DFT results

[GW (G₀W₀@HSE06)] N (R-3c): calculated minimum direct band gap = 14.08 eV [experiment: N2 (Pa-3): optical gap = 8.5 eV (film, 6 K, VUV absorption)]
[HSE] LaO2TeY (I4mm): calculated minimum direct band gap = 3.052 eV, hole effective mass (harmonic mean over directions) = 0.459 mₑ